Computed values

HSE predicts that intermetallic PdCoIn4 in No. 123 has a bulk modulus of 91 GPa. vdW-DF3-opt1 predicts that WMoS4 in Cmm2 has an E_form of -1.04 eV/atom. r2SCAN+D4 predicts that As4N6O in No. 58 (using the P4N6O cell parameters) has a reciprocal of the direction-averaged inverse hole effective mass of 1.746 m0. PBEsol+DMFT predicts that VB in Pnma (on the lattice of MnB) has a largest long-lived d-shell local moment in the paramagnetic state of 0.000 μB, a max. instantaneous d moment of 1.742 μB and a quasiparticle mass enhancement of 1.151. PET-OMat-S (machine-learned potential) predicts that the barium lanthanum cobalt oxide Ba2LaCoO6 in No. 225 (biaxially strained by +1% in the (001) plane) has a cell volume per atom of 15.2 Å³/atom. HSE predicts that the cobalt vanadium phosphide CoV3P4 in No. 6 has a DOS within ~0.2 eV of EF of 0.414 states/eV per atom. GGA-PBEsol predicts that Hg6S5Se in No. 21 has an E_form of -0.20 eV/atom. PET-OMAD-S+D3(BJ) (machine-learned potential) predicts that alpha-PbO2-type SnO2 in Pbcn (-3% biaxial strain in the (100) plane) has a cell volume per atom of 11.4 Å³/atom. As measured, unstrained SnO2 (P42/mnm) has a volume of 11.91 Å³/atom (diffraction). r²SCAN predicts that NO2ScZr in No. 74 has a cell volume per atom of 12.4 Å³/atom. HSE predicts that NiAgAl2 in Fm-3m has a DOS within ~0.2 eV of EF of 0.173 states/eV per atom, an average band velocity magnitude at EF of 14.38 10⁵ m/s, a G_VRH of 44.03 GPa, a polycrystalline Young's modulus (Hill) of 119.2 GPa, an elastic stiffness c11 of 162.6 GPa and an elastic stiffness c12 of 122.8 GPa. PET-OMat-S (machine-learned potential) predicts that Sn4P5N3 in R3 has an E_form of 0.17 eV/atom. PBEsol+DMFT predicts that intermetallic Fe5Co2Ni in No. 131 has a calculated Eg of 0.00 eV.